Ra3Mo2O9 (Cm, monoclinic) was studied in r²SCAN+U (remark: without LO-TO splitting), where its maximum zone-center phonon frequency (no LO-TO splitting) equals 857 cm-1. Ra3(AsO4)2 (R-3m) was studied in DFT (r2SCAN) (remark: without LO-TO splitting), where its maximum zone-center phonon frequency (no LO-TO splitting) equals 826 cm-1. Ca3WO6 (R3, rhombohedral) was studied in r²SCAN+U (remark: without LO-TO splitting), where its maximum zone-center phonon frequency (no LO-TO splitting) equals 807 cm-1. As measured, Ca3WO6 (P21/c) has a highest zone-centre phonon of 811 cm⁻¹ (powder, Raman). Sr2ZrSnSi2O10 (P21/c) was studied in hybrid DFT (HSE06) (remark: without LO-TO splitting), where its maximum zone-center phonon frequency (no LO-TO splitting) equals 986 cm-1.